Simulation summary

formula	symmetry	functional	remark	result	experiment
Pd2Ni3	Pm, No. 6	r2SCAN	-	calculated density 10.29 g/cm³; mean distance to the closest neighbouring atom 2.493 Å; cell length a 6.343 Å; lattice constant b 2.661 Å; c 7.643 Å; β (conventional cell) 103.2 °	-
Ni4Pd2InSn	Amm2, No. 38	r2SCAN	-	calculated density 10.23 g/cm³; mean distance to the closest neighbouring atom 2.617 Å; cell length a 4.325 Å; lattice constant b 5.472 Å; c 9.340 Å; average bond length from Ni to its 12 closest atoms 2.686 Å	-
Li3Ca3Zn5Sn	Imm2	PBEsol	-	calculated density 3.997 g/cm³; mean distance to the closest neighbouring atom 2.792 Å; cell length a 4.761 Å; lattice constant b 14.58 Å; c 7.022 Å; average bond length from Ca to its 14 closest atoms 3.206 Å	-
MgLi2SiSe4	I-42m	PBEsol	-	calculated density 3.434 g/cm³; mean distance to the closest neighbouring atom 2.379 Å; cell length a 5.668 Å; c 11.51 Å; average bond length from Se to its 4 closest atoms 2.472 Å	-
NbCl4	C2/m, No. 12	r²SCAN+D3(BJ)	-	calculated density 3.217 g/cm³; mean distance to the closest neighbouring atom 2.374 Å; cell length a 11.73 Å; lattice constant b 6.796 Å; c 8.155 Å; β (conventional cell) 131.8 °	density = 3.23 g/cm³, b = 6.823 Å (X-ray diffraction, on the paper's own axes)
Ba2La2CuAgO8	Amm2, No. 38	r2SCAN	-	calculated density 6.832 g/cm³; mean distance to the closest neighbouring atom 2.147 Å; cell length a 5.616 Å; lattice constant b 5.635 Å; c 13.09 Å; average bond length from Cu to its 6 closest atoms 2.034 Å	-
Nb3WRh4Ni8	I4/mmm, No. 139	r2SCAN	-	calculated density 10.88 g/cm³; mean distance to the closest neighbouring atom 2.590 Å; cell length a 7.378 Å; c 7.539 Å; average bond length from W to its 12 closest atoms 2.607 Å; average bond length from Nb to its 12 closest atoms 2.634 Å	-
Ca6VS8	Fm-3m	PBEsol	-	calculated density 2.667 g/cm³; mean distance to the closest neighbouring atom 2.616 Å; cell length a 11.09 Å; average nearest-neighbor distance for sulfur atoms 2.520 Å	-
Pd2Mn2PtNi2	Amm2, No. 38	PBEsol	not the ground state	calculated density 11.45 g/cm³; mean distance to the closest neighbouring atom 2.563 Å; cell length a 3.842 Å; lattice constant b 3.783 Å; c 25.34 Å; average bond length from Pt to its 12 closest atoms 2.736 Å	-
PtPdGe2	Pmn2_1, No. 31	r2SCAN	-	calculated density 11.39 g/cm³; mean distance to the closest neighbouring atom 2.486 Å; cell length a 3.655 Å; lattice constant b 5.762 Å; c 6.188 Å; average bond length from Pt to its 10 closest atoms 2.743 Å	-
Pd3PtNi4Ge2Ti2	I4mm, No. 107	r2SCAN	-	calculated density 9.838 g/cm³; mean distance to the closest neighbouring atom 2.443 Å; cell length a 5.137 Å; c 12.66 Å; average bond length from Pd to its 13 closest atoms 2.868 Å; average bond length from Pt to its 13 closest atoms 2.876 Å	-
Ta4TiVO12	Cm	r2SCAN	-	calculated density 8.097 g/cm³; mean distance to the closest neighbouring atom 1.967 Å; cell length a 9.095 Å; lattice constant b 6.748 Å; c 7.391 Å; β (conventional cell) 113.5 °	-
Fe4CoNi3Pt4	Imm2, No. 44	r2SCAN	-	calculated density 13.35 g/cm³; mean distance to the closest neighbouring atom 2.457 Å; cell length a 4.114 Å; lattice constant b 10.52 Å; c 7.122 Å; average bond length from Co to its 11 closest atoms 2.605 Å	-
CuCd2GaTe3S	Cm, No. 8	HSE06	-	calculated density 5.562 g/cm³; mean distance to the closest neighbouring atom 2.513 Å; cell length a 8.626 Å; lattice constant b 8.695 Å; c 7.478 Å; β (conventional cell) 124.6 °	-
Sr2TaNbO7	Amm2, No. 38	r2SCAN	-	calculated density 6.027 g/cm³; mean distance to the closest neighbouring atom 2.045 Å; cell length a 5.712 Å; lattice constant b 3.966 Å; c 27.29 Å; average bond length from Ta to its 6 closest atoms 2.000 Å	-
Ir4CuAuZn6	C2/m, No. 12	r2SCAN	-	calculated density 14.38 g/cm³; mean distance to the closest neighbouring atom 2.576 Å; cell length a 8.374 Å; lattice constant b 6.216 Å; c 6.648 Å; β (conventional cell) 108.3 °	-
HfZrTiNi	I4/mmm, No. 139	r2SCAN	-	calculated density 8.762 g/cm³; mean distance to the closest neighbouring atom 2.807 Å; cell length a 4.447 Å; c 14.42 Å; average bond length from Hf to its 13 closest atoms 2.981 Å; average bond length from Zr to its 13 closest atoms 2.981 Å	-
SrPtSbAs	Amm2, No. 38	r2SCAN	-	calculated density 8.110 g/cm³; mean distance to the closest neighbouring atom 2.758 Å; cell length a 4.917 Å; lattice constant b 4.576 Å; c 17.45 Å; average bond length from As to its 3 closest atoms 2.650 Å	-
Sc8Se6Te5S	Pm, No. 6	HSE06+D3	-	calculated density 4.663 g/cm³; mean distance to the closest neighbouring atom 2.704 Å; cell length a 6.844 Å; lattice constant b 3.958 Å; c 19.91 Å; β (conventional cell) 96.75 °	-
Ti2Pt2Se3STe4	P1	r²SCAN+rVV10	-	calculated density 7.293 g/cm³; mean distance to the closest neighbouring atom 2.519 Å; cell length a 7.119 Å; lattice constant b 7.161 Å; c 7.321 Å; average bond length from Se to its 3 closest atoms 2.544 Å	-
U2Ir2Ga	P4/mbm, No. 127	PBEsol	-	calculated density 16.16 g/cm³; mean distance to the closest neighbouring atom 2.706 Å; cell length a 7.351 Å; c 3.537 Å; average bond length from Ga to its 14 closest atoms 3.177 Å	-
Nb4CoNi7	P-3m1, No. 164	PBEsol	-	calculated density 9.357 g/cm³; mean distance to the closest neighbouring atom 2.476 Å; cell length a 4.724 Å; c 7.727 Å; average bond length from Co to its 6 closest atoms 2.374 Å; average bond length from Ni to its 6 closest atoms 2.366 Å	-
Sc6Zr3SO2	C2/m	r2SCAN	-	calculated density 4.413 g/cm³; mean distance to the closest neighbouring atom 2.267 Å; cell length a 8.243 Å; lattice constant b 9.316 Å; c 5.962 Å; β (conventional cell) 93.13 °	-
La4AsPSe2	C2, No. 5	r2SCAN	-	calculated density 5.934 g/cm³; mean distance to the closest neighbouring atom 3.015 Å; cell length a 8.662 Å; lattice constant b 17.29 Å; c 7.489 Å; β (conventional cell) 125.1 °	-